Task: estimate the LDA result for a Cd-on-Ga substitution in rock-salt gallium(III) nitride (No. 225) (1 in 27) (remark: doubtful: the moment doesn't fit the electron count, so bands are partly filled on this k-mesh).
Answer: theoretical widest band gap in the vicinity of the Fermi level 0.292 eV and theoretical electronic gap between occupied and empty levels 0.000 eV
In experiments on undoped GaN (hexagonal, P63mc), the band gap is 3.4 eV.

Task: estimate the LDA result for a neutral As vacancy defect in a sheet of AsP (32-atom cell) (remark: doubtful: a missing or small moment may come from starting with too little spin, or none).
Answer: theoretical widest band gap in the vicinity of the Fermi level 0.874 eV and theoretical electronic gap between occupied and empty levels 0.000 eV

Q: What does HSE06 give for a neutral Al vacancy (site 2 of 2) in Ga4Al2PAs5 (Pm) (24-atom cell)?
A: The theoretical widest band gap in the vicinity of the Fermi level is 0.963 eV and the theoretical electronic gap between occupied and empty levels is 0.000 eV.

Task: estimate the PBEsol result for B$_4$PAs$_2$Sb (No. 25).
Answer: theoretical widest band gap in the vicinity of the Fermi level 0.479 eV and theoretical electronic gap between occupied and empty levels 0.479 eV

Task: estimate the HSE06 result for a neutral Ba self-interstitial in barium gold phosphide (Ba$_2$AuP) (No. 166) (28-atom cell).
Answer: theoretical widest band gap in the vicinity of the Fermi level 0.726 eV and theoretical electronic gap between occupied and empty levels 0.184 eV

Task: estimate the HSE06+D3(BJ) result for Be$_{13}$AsTe$_{12}$ (No. 2) (middle pair).
Answer: theoretical widest band gap in the vicinity of the Fermi level 2.214 eV and theoretical electronic gap between occupied and empty levels 0.000 eV

Q: What does HSE06 give for a Hg-on-Bi substitution in GeBi$_2$Te$_4$ (No. 166) (25% Hg)?
A: The theoretical widest band gap in the vicinity of the Fermi level is 0.500 eV and the theoretical electronic gap between occupied and empty levels is 0.000 eV.
When undoped GeBi2Te4 (trigonal, R-3m) is measured, the band gap is 0.19 eV.

Task: estimate the HSE12 result for neutral antisite Po on the Mg sublattice in MgIn$_2$Po$_4$ (No. 82) (35-atom cell) (remark: doubtful: the run may have ended in a false, metastable or unconverged electronic or spin state).
Answer: theoretical widest band gap in the vicinity of the Fermi level 0.983 eV

Q: What does DD-RSH-CAM+SOC give for Ga$_2$Al$_3$As$_4$Sb (No. 44)?
A: The theoretical widest band gap in the vicinity of the Fermi level is 1.396 eV and the theoretical electronic gap between occupied and empty levels is 1.396 eV.

Task: estimate the B3PW91 result for a neutral O vacancy defect (site 6 of 8) in magnesium indium tin oxide (Mg$_3$In$_2$SnO$_8$) (No. 8) (28-atom cell).
Answer: theoretical widest band gap in the vicinity of the Fermi level 2.640 eV and theoretical electronic gap between occupied and empty levels 2.640 eV

Task: estimate the sX-LDA result for MgBi2O6 (P42/mnm).
Answer: theoretical widest band gap in the vicinity of the Fermi level 0.948 eV and theoretical electronic gap between occupied and empty levels 0.948 eV
As measured, it has an optical gap of 1.61 eV (diffuse reflectance).

Q: What does HSE06 give for a neutral K vacancy defect in potassium lanthanum oxide (KLaO$_2$) (No. 194) (32-atom cell) (remark: doubtful: the k-mesh, or the interpolation on it, may be too coarse)?
A: The theoretical widest band gap in the vicinity of the Fermi level is 4.918 eV.

Q: What does PBEsol give for a neutral Rb vacancy defect in rubidium beryllium iodide (RbBeI$_3$) (No. 12) (30-atom cell) (remark: doubtful: the moment doesn't fit the electron count, so bands are partly filled on this k-mesh)?
A: The theoretical widest band gap in the vicinity of the Fermi level is 3.943 eV and the theoretical electronic gap between occupied and empty levels is 0.000 eV.

Task: estimate the HSE06 result for a Pb-on-In substitution (next to 4 As) in In$_2$Al$_5$P$_2$As$_5$ (No. 8) (1 in 6).
Answer: theoretical widest band gap in the vicinity of the Fermi level 1.137 eV and theoretical electronic gap between occupied and empty levels 0.000 eV

Task: estimate the DSH result for zinc tin selenide (Zn$_2$SnSe$_4$) (No. 111).
Answer: theoretical widest band gap in the vicinity of the Fermi level 1.634 eV and theoretical electronic gap between occupied and empty levels 1.634 eV

Task: estimate the HSE06+D3(BJ) result for As substituting for S (next to 1 Hf and 2 Zr) in HfZr3S4Se4 (P3) (1 in 12).
Answer: theoretical widest band gap in the vicinity of the Fermi level 1.067 eV and theoretical electronic gap between occupied and empty levels 0.000 eV

Task: estimate the N12 result for C substituting for N (site 2 of 2) in Mg3MoN3 (Cmcm) (1 in 12) (remark: doubtful: the cells may differ in a second way, such as a distortion that only some of them made, so their differences needn't come from the stated change).
Answer: theoretical widest band gap in the vicinity of the Fermi level 0.435 eV

Q: What does HSE06 give for Ge substituting for Al in Cu2GaAlTe4 (I-4) (1 in 4)?
A: The theoretical widest band gap in the vicinity of the Fermi level is 0.361 eV and the theoretical electronic gap between occupied and empty levels is 0.000 eV.
Measurements on Cu2GaAlTe4 (alloy, I-42d) find a band gap of 1.65 eV (film, optical absorption).

Q: What does HSE06 give for InGa6P2As5 (Imm2)?
A: The theoretical widest band gap in the vicinity of the Fermi level is 1.373 eV and the theoretical electronic gap between occupied and empty levels is 1.373 eV.

Task: estimate the HSE06+D3(BJ) result for a P-on-Ni substitution in O1-nickel dioxide (1 in 9).
Answer: theoretical widest band gap in the vicinity of the Fermi level 2.237 eV and theoretical electronic gap between occupied and empty levels 0.000 eV

Q: What does HSE06 give for CdZnGeO4 (Cm)?
A: The theoretical widest band gap in the vicinity of the Fermi level is 2.193 eV and the theoretical electronic gap between occupied and empty levels is 2.193 eV.

Q: What does DD-r2SCANH give for neutral antisite K on the Rb sublattice in rubidium potassium palladium bromide (RbKPdBr$_4$) (No. 47) (28-atom cell) (remark: doubtful)?
A: The theoretical widest band gap in the vicinity of the Fermi level is 4.289 eV.

Q: What does HSE06 give for zinc indium tin phosphide (ZnIn$_2$SnP$_4$) (No. 121)?
A: The theoretical widest band gap in the vicinity of the Fermi level is 1.512 eV and the theoretical electronic gap between occupied and empty levels is 1.512 eV.

Q: What does HSE06 give for a Cu-on-Sn substitution in silver tin indium selenide (AgSnInSe$_3$) (No. 63) (1 in 6)?
A: The theoretical widest band gap in the vicinity of the Fermi level is 1.224 eV and the theoretical electronic gap between occupied and empty levels is 0.000 eV.